Computed values

With PET-MAD-S 1.6 (machine-learned potential), we obtain for SnS [F-43m] a volume of 33.9 Å³ per atom. Experiment gives SnS (Pnma) a volume of 24.19 Å³/atom (diffraction). With r²SCAN, we obtain for Ga4P3As [Amm2] (pressure: 3 GPa) (remark: without LO-TO splitting) a highest zone-center phonon frequency of 379 cm⁻¹.